Simulation summary

Calculations on SrMnSi (P4/nmm) with r²SCAN yield a calculated band gap of 0.00 eV.
With GGA-PBEsol, we obtain for MgTiF6 (P-31c) a calculated band gap of 4.85 eV.
With GW (G0W0 from HSE06), we obtain for rock-salt yttrium(III) nitride (under uniaxial strain of -0.75% in the [001] direction) a calculated band gap of 1.10 eV. Experiment gives unstrained YN (Fm-3m) a band gap of 1.5 eV.
Calculations on Sc$_{6}$MoO$_{12}$ (R$\bar{3}$) with DD-r2SCANH yield a calculated band gap of 4.15 eV.
With HSE, we obtain for Fe6Cu3PdNi2 (P4/mmm) (-2.25% biaxial strain in the (001) plane, other dimensions held) a calculated band gap of 0.00 eV.
Calculations on Sr$_{4}$MgZnSb$_{4}$ (Cm) with GW (G0W0 from PBEsol) yield a calculated band gap of 1.21 eV.
Calculations on TaNbN$_{2}$ (P$\bar{3}$m1) with HSE yield a calculated band gap of 0.00 eV.
Calculations on orpiment (As2S3) (P21/c) (+2% biaxial strain in the (010) plane) with GLLB-SC yield a calculated band gap of 3.22 eV. As measured, unstrained As2S3 (monoclinic, P21/c) has a band gap of 2.5 eV.
With HSE, we obtain for huntite-type YAl$_{3}$B$_{4}$O$_{12}$ (pressurized to 16 GPa) a calculated band gap of 7.56 eV. In the lab, YAl3B4O12 (R32) at ambient pressure shows an optical gap of 7.29 eV (vacuum-ultraviolet transmission cutoff).
With DFT-LDA, we obtain for C$_{4}$H$_{4}$O$_{2}$ (P$\bar{1}$) (pressurized to 4 GPa) a calculated band gap of 3.48 eV.
Calculations on SeO$_{2}$ (selenious anhydride) (Pmc2$_{1}$) (pressurized to 4 GPa) with HSE06+D3 yield a calculated band gap of 5.34 eV.
Calculations on C$_{8}$H$_{14}$O$_{6}$Se$_{2}$ (P$\bar{1}$) with OFR2 yield a calculated band gap of 4.45 eV.